Mg3N2 in P-3m1 by B3PW91 -> computed direct band gap 3.204 eV; vs expt.: Mg3N2 (anti-bixbyite, Ia-3): band gap = 2.8 eV
Cs3K2AgSb2 in R-3m, -3.6% biaxial strain in the (10-10) plane by GW (G0W0@r2SCAN) -> computed direct band gap 2.361 eV
C14H10N4O4 in P-1 by r2SCAN0 -> computed direct band gap 5.252 eV
PbH4 in C2/c by DD-r2SCANH -> computed direct band gap 6.115 eV
cubic double perovskite Sr2AlTaO6, +1% uniaxial strain along [110] by DFT-r2SCAN -> computed direct band gap 4.065 eV
C2H7NS in Cc by B1WC -> computed direct band gap 4.954 eV
tarbuttite (HZn2PO5) by HSE06@PBE -> computed direct band gap 5.461 eV
orthorhombic tridymite (SiO2) in C222_1, -1% uniaxial strain along [100] by DFT-HSE06 -> computed direct band gap 7.434 eV; vs expt.: unstrained SiO2 (P42/mnm): optical gap = 8.75 eV (single crystal, 290 K, optical absorption threshold)